Computed values

PBEsol predicts that Ba2VTaO6 (P4/mmm) has a cell volume per atom of 13.0 Å3/atom.

PBE predicts that FeCoB2 (Pmc21) (+2.4% uniaxial strain along [001]) has a cell volume per atom of 7.9 Å3/atom.

r2SCAN predicts that CsCl-type MnZn (biaxially strained by -0.8% in the (001) plane) has a cell volume per atom of 14.1 Å3/atom. Measurements on unstrained MnZn (Pm-3m) find a volume of 14.47 Å³/atom (diffraction).

PBEsol gives Hg2ZnTe3 (C2) (uniaxial strain ∥ [001]: +1%) a cell volume per atom of 28.6 Å3/atom.

PET-OMAD-S (machine-learned potential) predicts that CdZnTiSe4 (I-4) (biaxially strained by +3% in the (001) plane) has a cell volume per atom of 25.9 Å3/atom.

PBE gives TaNbO5 (Pm) (+2.4% biaxial strain in the (010) plane) a cell volume per atom of 14.6 Å3/atom.

PBE+D3(BJ) gives Na3SbO4 (I-43m) a cell volume per atom of 13.5 Å3/atom. In experiments on Na3SbO4 (P2/c), the volume is 12.21 Å³/atom (diffraction).

Tersoff (force field) gives 3C-SiC (F-43m) (biaxially strained by +2% in the (001) plane) a cell volume per atom of 10.6 Å3/atom. When unstrained SiC (F-43m) is measured, the volume is 10.35 Å³/atom (diffraction).

AM05 gives CuAsSe2 (R3m) a cell volume per atom of 24.4 Å3/atom.

CHGNet 0.3.0 (machine-learned potential) predicts that Pb5Se4Te (C2/m) (at 0.5 GPa) has a cell volume per atom of 30.6 Å3/atom.

PET-OMat-S+D3(BJ) (machine-learned potential) predicts that CdS (P63mc) (at a pressure of 1.5 GPa) has a cell volume per atom of 24.6 Å3/atom. In the lab, CdS (F-43m) at ambient pressure shows a volume of 24.81 Å³/atom (diffraction).

PBEsol predicts that BaCrSb2 (I4/mmm) (at a pressure of 1.5 GPa) has a cell volume per atom of 27.9 Å3/atom.

PET-OMAD-S (machine-learned potential) predicts that W2Rh2C (R-3m) (-1.5% biaxial strain in the (0001) plane) has a cell volume per atom of 12.6 Å3/atom.

PBE gives ilmenite-type MnNiO3 (R-3) (uniaxial strain ∥ [1-100]: +1.5%) (remark: not the ground state) a cell volume per atom of 9.8 Å3/atom.

PET-OMat-S+D3(BJ) (machine-learned potential) gives AgBS2 (I-42d) a cell volume per atom of 15.7 Å3/atom.

PET-OMat-S+D3(BJ) (machine-learned potential) predicts that trigonal Se (P3221) has a cell volume per atom of 25.3 Å3/atom. Experimentally, it has a volume of 26.10 Å³/atom (diffraction).

PBEsol gives GeHf2O6 (C222) (biaxially strained by +1.5% in the (100) plane) a cell volume per atom of 21.9 Å3/atom.

EAM (force field) predicts that Fe3Co4Pt5 (Pmmm) has a cell volume per atom of 12.5 Å3/atom.

GFN1-xTB (tight binding) gives GeSi3 (R3m) (at 1.5 GPa) a cell volume per atom of 22.1 Å3/atom.

MACE-MPA-0 (machine-learned potential) predicts that PbCaZrTiO6 (F-43m) has a cell volume per atom of 13.4 Å3/atom.

WC predicts that wurtzite InN (P63mc) has a cell volume per atom of 15.9 Å3/atom. As measured, it has a volume of 15.39 Å³/atom (diffraction).

PBEsol gives CaAgGe (P-62m) (biaxially strained by +1% in the (0001) plane) a cell volume per atom of 21.0 Å3/atom.

PET-OMat-S (machine-learned potential) gives MnNiZn2Te4 (Pmm2) (biaxially strained by -1% in the (001) plane) a cell volume per atom of 28.0 Å3/atom.

AM05 gives YTaO4 (P-4m2) a cell volume per atom of 11.3 Å3/atom. As measured, YTaO4 (P2/c) has a volume of 12.21 Å³/atom (diffraction).